1. InBAsP [Pmm2]: WC (remark: doubtful) D(E) averaged from about 0.2 eV below to about 0.2 eV above EF 0.092 states/eV per atom
2. SnC [P3m1]: r2SCAN+rVV10 E_form 0.67 eV/atom
3. HfNbCN [R3m], biaxially strained by +1.5% in the (0001) plane: GGA-PBE D(E) averaged from about 0.2 eV below to about 0.2 eV above EF 0.337 states/eV per atom, avg. Fermi velocity vF 6.637 10⁵ m/s
4. face-centered cubic Ba: r2SCAN+D4 atomic volume 65.7 Å³ per atom; vs experimental value: Ba (Im-3m): volume = 63.44 Å³/atom (300 K, diffraction)
5. Ni2GeO4 [Fd-3m], -0.8% biaxial strain in the (001) plane: GGA-PBEsol (remark: doubtful) average electron effective mass 0.72 m0
6. Na2CrFeF6 [C2/m]: CHGNet 0.3.0 (machine-learned potential) (remark: without LO-TO splitting) highest-frequency Γ mode without LO–TO splitting 392 cm-1
7. ordered CdS0.2Se0.4Te0.4 [Imm2]: PBE0 calculated Eg (direct) 1.930 eV
8. ordered Sc0.5In0.5N [P3m1], biaxially strained by -3% in the (0001) plane: PET-OMAD-S (machine-learned potential) atomic volume 14.3 Å³ per atom
9. rock-salt TiN [Fm-3m], +1% uniaxial strain along [111]: GGA-PBE lowest zone-center optical phonon frequency (negative if imaginary) 497.0 cm-1
10. rocksalt PbTe [Fm-3m], biaxially strained by -1% in the (110) plane: GGA-PBE (remark: doubtful) mean electronic dielectric constant ε∞ 27.53, long-wavelength refractive index n∞ averaged over polarisation directions 5.247; vs experimental value: PbTe (Fm-3m): electronic permittivity = 34.2 (5.6e+16 carriers per cm³, 300 K, p-type); unstrained PbTe (Fm-3m): refractive index = 5.5 (at 10600 nm, 298 K)
11. Sr2BiNbO6 [Pmm2], in the Ba2BiNbO6 lattice: GGA-PBEsol average nearest-neighbour interatomic distance 2.088 angstrom, mean Sr-site bond distance (CN = 8) 2.802 angstrom
12. K2LiVS4 [Fddd], -1% biaxial strain in the (001) plane: DFT-LDA average electron effective mass 1.37 m0